Simulation summary

With rVV10, we obtain for AlBiSe [P21/m] a volume of 31 Å³ per atom.

Calculations on Cs2LiBiCl6 [Fm-3m] with DFT-PBEsol yield a volume of 29 Å³ per atom.

Calculations on Sc2SeP [P63/mmc] with r2SCAN-L yield a volume of 20 Å³ per atom.

With PET-OMat-S (machine-learned potential), we obtain for δ-AuSn [P63/mmc] (+1% uniaxial strain along [11-20]) a volume of 24 Å³ per atom. In the lab, unstrained AuSn (P63/mmc) shows a volume of 22.35 Å³/atom (diffraction).

Calculations on Y2InC [R-3m] with DFT-PBEsol yield a volume of 22 Å³ per atom.

Calculations on CdPbGeO4 [Pmc21] with DFT-PBEsol yield a volume of 14 Å³ per atom.

Calculations on SnSi2 [I41/amd] with DFT-r2SCAN yield a volume of 25 Å³ per atom.

With DFT-PBEsol, we obtain for HfZrCo2Zn [C2] a volume of 15 Å³ per atom.

With r2SCAN+rVV10, we obtain for SrCr2F6 [P-31m] a volume of 15 Å³ per atom.

Calculations on Na2PdPtP2S8 [Fmmm] with DFT-HSE06 yield a volume of 25 Å³ per atom.

With r2SCAN+D3(BJ), we obtain for HfSnSe4 [P-3m1] (2 + 2 superlattice) a volume of 26 Å³ per atom.

With WC, we obtain for Ga2S2Te [I41md] (+3% uniaxial strain along [100]) a volume of 26 Å³ per atom.

With DFT-r2SCAN, we obtain for GaAlN2 [R-3m] a volume of 9 Å³ per atom.

With AM05, we obtain for Ti2RhAl3 [P3m1] a volume of 16 Å³ per atom.

Calculations on Ga3BSb4 [R3m] with DFT-PBEsol yield a volume of 26 Å³ per atom.

Calculations on Sc2InGaN4 [P4mm] with PET-OMAD-S+D3(BJ) (machine-learned potential) yield a volume of 11 Å³ per atom.

Calculations on ordered Al0.25In0.75P [Cm] with DFT-r2SCAN yield a volume of 24 Å³ per atom.

With DFT-r2SCAN, we obtain for In2AlGaS4 [Cm] (+1% biaxial strain in the (010) plane) a volume of 24 Å³ per atom.

With DFT-PBEsol, we obtain for Sc3Cu2In [P4/mmm] a volume of 18 Å³ per atom.

Calculations on CsSrCl3 [P4/mbm] with DFT (LDA) yield a volume of 32 Å³ per atom.

With SevenNet-l3i5 (machine-learned potential), we obtain for Li2MgCl4 [Cmmm] a volume of 20 Å³ per atom.

With r2SCAN+D3(BJ)-ATM, we obtain for TiNbCuAl3 [R3m] a volume of 15 Å³ per atom.

With r2SCAN-L, we obtain for ferruccite (sodium fluoborate) (at 4.5 GPa) a volume of 10 Å³ per atom. As measured, NaBF4 (Cmcm) at ambient pressure has a volume of 12.11 Å³/atom (diffraction).

Calculations on Sr2Ag3In [Cm] (at 3 GPa) with PET-MAD-S 1.6 (machine-learned potential) yield a volume of 25 Å³ per atom.

Calculations on Pb3CdTe2S2 [Pmmm] with GAM yield a volume of 32 Å³ per atom.

Calculations on Hg3S2Se [P63mc] with DFT-r2SCAN yield a volume of 27 Å³ per atom.

Calculations on BaZnGa2Al [I-4m2] (+2% uniaxial strain along [001]) with MS-PBEl yield a volume of 23 Å³ per atom.

Calculations on AgZnVS4 [I-4] with DFT-PBEsol yield a volume of 22 Å³ per atom.

With BLYP, we obtain for WNi4 [I4/m] a volume of 12 Å³ per atom. In the lab, it shows a volume of 11.67 Å³/atom (diffraction).

With DFT (LDA), we obtain for Ca2YS3 [P-3m1] (+3% uniaxial strain along [0001]) a volume of 21 Å³ per atom.

Calculations on BaLu2Se3 [P-3m1] with optB88-vdW yield a volume of 26 Å³ per atom.

With AM05, we obtain for diyttrium carbide [P63/mmc] a volume of 23 Å³ per atom. When Y2C (R-3m) is measured, the volume is 22.71 Å³/atom (diffraction).